DFT results

formula; symmetry; system; method; remark; result; measured
calcium niobium boride (CaNbB4); P6/mmm; -; r2SCAN-L; -; enthalpy of formation -0.56 eV/atom; -
Ba2Y2Ag2S4TeSe; Amm2; -; DFT (r2SCAN); -; "ρ_calc 5.110 g/cm^3; average nearest-neighbor distance ⟨d_NN⟩ 2.717 Å; unit-cell edge length a 10.89 Å; lattice parameter b 4.172 Å; cell length c 14.35 Å; mean nearest-neighbour (NN) distance of selenium for a coordination number of 6 2.940 Å"; -
VScO2Cl2; Pmm2; -; rev-vdW-DF2; -; "D(E) averaged from about 0.4 eV below to about 0.4 eV above E_F 0.427 states/eV per atom; spin polarization near the Fermi level 99.99 %; maximum atom-resolved spin moment 1.857 Bohr magnetons"; -
beta-PbO2; P42/mnm; (100) in-plane biaxial strain of -2.4%; DFT-PBEsol; without LO-TO splitting; highest phonon wavenumber at q = 0 (without LO–TO splitting) 617 cm^-1; unstrained PbO2 (P42/mnm): highest zone-centre phonon 653 cm⁻¹ (Raman)
Sr4SbBiO; I4mm; -; r2SCAN-L; -; volume 31.2 Å³/atom; -
Ti-Cu-Ni-Al compound Ti2CuNi3Al2; P-4m2; -; DFT (r2SCAN); -; "ρ_calc 6.363 g/cm^3; average nearest-neighbor distance ⟨d_NN⟩ 2.535 Å; unit-cell edge length a 4.154 Å; cell length c 5.888 Å; average nearest-neighbor distance at the 8-coordinate Cu site 2.557 Å"; -
yttrium gold germanide (YAu2Ge2); I4/mmm; at 3 gigapascals; hybrid DFT (HSE06); -; computed band gap 0.00 eV; -
zinc lead oxide (ZnPb3O4); Pmm2; -; rVV10; -; "Voigt–Reuss–Hill shear modulus 11.71 GPa; Young's modulus E in the Hill approximation 30.92 GPa; Voigt-Reuss-Hill Poisson ratio ν_VRH 0.321"; -
Ir-Ag-Cu compound IrAgCu2; P4/mmm; at 10 gigapascals; DFT (r2SCAN); -; (V − V_0)/V_0 -4.947 %; -
Sr4N2HI; R-3m; cell parameters taken from Ba4N2HI; HLE16; -; "average electronic part of the relative permittivity 4.178; long-wavelength index of refraction (isotropic average) 2.044; optical anisotropy Δn (n_e − n_o) -0.123"; -
Hf-Ti-Al compound HfTi2Al4; I4/mmm; -; DFT (r2SCAN); -; "unit-cell edge length a 6.657 Å; cell length c 5.351 Å; ρ_calc 5.352 g/cm^3; average nearest-neighbor distance ⟨d_NN⟩ 2.661 Å"; -
hafnium boride (HfB); Cmcm; -; DFT (LDA); -; computed band gap 0.00 eV; HfB (cubic, Fm-3m): band gap 0 eV (a metal, no gap)